orthorhombic In3AlAsSb3 (Amm2, orthorhombic) by PET-MAD-S 1.6 (machine-learned potential) => bulk modulus B0 47 GPa
orthorhombic BeZn4SeTe4 (Imm2, orthorhombic) by DFT-PBEsol => lowest zone-center optical phonon frequency (negative if imaginary) 44.05 cm^-1, direction-averaged optical dielectric constant 8.456, isotropically averaged refractive index n(λ → ∞) 2.908
cubic SrHfIrAl (F-43m, cubic) by DFT-HSE06 => theoretical density 10.60 g/cc, mean nearest-neighbour distance 2.912 Å, unit-cell edge length a 6.725 Å, mean bond length between the Sr site and its 8 nearest neighbours 2.912 Å
tetragonal CsKCa2As2 (P4mm, tetragonal) by PET-OMAD-S+D3(BJ) (machine-learned potential) => second-order elastic constant C44 4.98 GPa, VRH Poisson's ratio 0.322, longitudinal wave velocity of the polycrystalline aggregate 3.331 km s⁻¹, transverse sound velocity vt of the polycrystalline aggregate 1.707 km s⁻¹, θD from elastic constants 178.9 K
V3ZnC2 (P63/mmc) by PET-MAD-S 1.6 (machine-learned potential) => shear modulus (VRH average) 128.0 GPa, VRH-averaged elastic modulus E 304.7 GPa, second-order elastic constant C11 372.9 GPa, second-order elastic constant C12 77.74 GPa, second-order elastic constant C13 73.57 GPa, second-order elastic constant C33 289.1 GPa
cubic Laves phase ZrNi2 by DFT-PBEsol (remark: without LO-TO splitting) => maximum zone-center phonon frequency (no LO-TO splitting) 339 cm^-1
tetragonal Mg2Sc2Ir4B (I4/mmm, tetragonal) by DFT-PBEsol => lowest zone-center optical phonon frequency (negative if imaginary) 82.90 cm^-1
Li3VO4 (C2/m) by DFT-HSE06 => calculated band gap 2.38 eV [experiment: Li3VO4 (Pmn21): optical gap = 3.87 eV (single crystal, UV-visible transmission edge)]
hexagonal Ni6GeSi2 (P-6, hexagonal) by DFT-PBEsol (remark: without LO-TO splitting) => maximum zone-center phonon frequency (no LO-TO splitting) 400 cm^-1
monoclinic MgCu2SiSeTe3 (Cm, monoclinic), (001) plane strained biaxially by +2.25% by DFT-r2SCAN => cell volume per atom 26.6 A^3/atom
stannite-type copper cadmium tin sulfide, ε_[001] = +1.2%, uniaxial by DFT-PBEsol => strain energy Es 0.409 meV/atom, uniaxial normal stress (compression negative) 0.527 GPa
monoclinic CsRbThGeS4 (P2/m, monoclinic) by MACE-MPA-0 (machine-learned potential) => formation energy per atom -1.28 eV per atom